Computed values

Li2H4TeO6 (C2/c); r2SCAN+rVV10; theoretical band gap 3.9 eV
RbLaGeSeS3 (P21); r2SCAN+rVV10; density 3.99 g/cm³; energy above competing phases -8 meV/atom; cohesive energy 4.50 eV/atom
ordered Ba0.5Ca0.5O2 (P2_1/c); HSE06; theoretical least direct gap 3.87 eV; theoretical band gap with spin-orbit coupling 3.87 eV
BaGa12O19 (P63mc), interstitial Na; the study of a defect (r2SCAN, against HSE06's band edges); defect's formation energy in mid-gap, under the growth that favours it 0.97 eV; mid-gap cost of interstitial Na from its element -0.38 eV
V5O9 (C2/m); r2SCAN; density 4.29 g/cm³; energy above competing phases 88 meV/atom; cohesive energy 6.08 eV/atom; states at Fermi level 0.34 per eV per atom
W2K2O7 (P2_1/c); r2SCAN; formation energy -2.4 eV/atom
PdBi14Br16 (P-1); HSE06; theoretical least direct gap 1.55 eV
Ag2ZnO4 (Fddd); r2SCAN; shear modulus 24 GPa; Young's modulus 67 GPa
MoTbSi (Pmmn); PBEsol; formation energy -0.6 eV/atom
Rh3CuGa2 (P-3m1), neutral Ga vacancy, Ga-rich; r2SCAN; formation energy 3.6 eV
AgSbO3 (Pmma); an optimally tuned hybrid with spin-orbit coupling; theoretical band gap 2.9 eV; vs expt.: AgSbO3 (ilmenite, R-3): band gap 2.5 eV (ceramic, 300 K, spectroscopic ellipsometry)
La5Th3Ge6 (Amm2); r2SCAN; net magnetic moment 0.0 μB/atom
LiY7Cu16O32 (P2); B3LYP; theoretical band gap 1.7 eV
AlTi (Pmma); r2SCAN; formation energy -0.4 eV/atom; vs expt.: AlTi (P4/mmm): formation enthalpy -80.2 kJ/mol
ZnInAsTe (Pmn21); r2SCAN+rVV10; volume 28 Å³/atom
InPdRhMn (P2_1/m), (001) slab, slab: large; RPBE; adsorption energy of O by RPBE 0.90 eV; adsorption energy of CO by RPBE -0.90 eV; adsorption energy of O less that of CO by RPBE 1.80 eV
Al3MoZr2 (P6_3/mmc); r2SCAN; volume 18 Å³/atom
Hf6N (Pmma), (611) slab; r2SCAN; work function 3.5 eV
Th3CeO8 (Pm-3m); HSE06; theoretical least direct gap 3.53 eV; theoretical band gap with spin-orbit coupling 3.33 eV
Bi8Ge3O18 (Cc); r2SCAN; volume 15 Å³/atom
Re4W8TaSi26 (I4/m); r2SCAN; theoretical band gap 0.0 eV
Al2InScO6 (Pmc2_1); r2SCAN; formation energy -3.1 eV/atom
Sn2CoPr (P2_1/m), (001) slab; r2SCAN; work function 4.6 eV
RbIn4 (I4/mmm); r2SCAN; density 5.81 g/cm³; states at Fermi level 0.314 per eV per atom
TiGd4O4Se4 (C2/m); r2SCAN; volume 20 Å³/atom; vs expt.: volume 19.56 Å³/atom (diffraction)
Ba2SrCa2Si2N6 (C2/c); r2SCAN; shear modulus 42 GPa; Young's modulus 108 GPa
La4Si4O13 (Pc); r2SCAN; density 4.75 g/cm³; energy above competing phases 28 meV/atom; cohesive energy 6.80 eV/atom
Zn2SrN2 (P-3m1); HSE06; theoretical band gap 1.6 eV; vs expt.: band gap 1.6 eV (powder)
Mg2MnN2 (Ibca), (011) surface; r2SCAN+rVV10 (remark: may be polar); surface energy 1.7 J/m2
w-BN (P63mc); r2SCAN, without spin-orbit coupling, over all directions; mean electron effective mass 0.41 m_e
LiNiVO4 (P4122), gap: HSE06, wavelength: 589, thickness: 500; r2SCAN+U with independent particles and HSE06's gap, at long wavelengths; long-wave refractive index by independent particles 2.18; long-wave birefringence by independent particles 0.004
VMn4N5 (P4/nmm); r2SCAN; density 6.20 g/cm³; energy above competing phases 35 meV/atom; cohesive energy 4.86 eV/atom; states at Fermi level 0.35 per eV per atom